First-principles data

## scheelite strontium tungstate
PBE0 results
theoretical energy band gap: 7.0 eV

## CrC6O6 [Pnma]
rVV10 results
theoretical energy band gap: 3.3 eV

## Ta₂Tl₄S₁₁ [P1̄], structure from r2SCAN with the rVV10 vdW correction
G0W0@PBE results
theoretical energy band gap: 2.3 eV

## M'-yttrium tantalate [P2/c], structure from r2SCAN relaxation
CAM-B3LYP results
theoretical energy band gap: 8.9 eV
lab value: band gap = 5.1 eV (powder, absorption edge and luminescence excitation)